Computed values

formula  space group  system  method  remark  average volume per atom [Å³/atom]  observed
CuAsSe4  C2/m, No. 12  -  rev-vdW-DF2  -  20.1  -
Y2FeC  Immm, No. 71  antiferromagnetic order between adjacent (110) planes  GAM  -  21.1  -
RbCrSe2O8  P-3, No. 147  parallel magnetic moments  PBEsol  -  15.2  -
La2Zr2O7  C2/m  -1.5% biaxial strain in the (001) plane  r²SCAN  -  18.0  unstrained La2Zr2O7 (Fd-3m): volume = 14.26 Å³/atom (diffraction)
W3Co2Al3  P-62m, No. 189  (11-20) in-plane biaxial strain of -1.2%  EAM (force field)  doubtful: the cells may differ in a second way, such as a distortion that only some of them made, so their differences needn't come from the stated change  16.0  -
antifluorite Li2Se  Fm-3m  -  r²SCAN  -  18.1  volume = 18.05 Å³/atom (diffraction)
CuInSn2O6  R3, No. 146  uniaxial [11-20] strain of -1%  PBEsol  -  12.4  -
HfSn4Se10  P-3m1, No. 164  -  r2SCAN+D3(BJ)  -  26.1  -
Ti2Pt6B  Fm-3m, No. 225  -  BEEF-vdW  -  15.2  -
MoSeTe  Pm, No. 6  (001) in-plane biaxial strain of -0.5%  rev-vdW-DF2  -  23.3  -
YCuZnGa2  I4mm, No. 107  -  PBEsol  -  17.2  -
D03 Fe3Al  -  uniaxial [111] strain of -3.6%  PET-OMat-S (machine-learned potential)  -  11.4  -
CuMnO2  P-1, No. 2  uniaxial [100] strain of +1%  r²SCAN  -  11.5  unstrained CuMnO2 (C2/m): volume = 11.38 Å³/atom (diffraction)
SnGeIn4Se8  R3m  -  r²SCAN  -  28.0  -
C4N5Se3  P-1, No. 2  (001) in-plane biaxial strain of +1%  r2SCAN+D3(BJ)  -  14.8  -
Hg2TlAlCl4  Cm, No. 8  -  PBEsol  -  30.8  -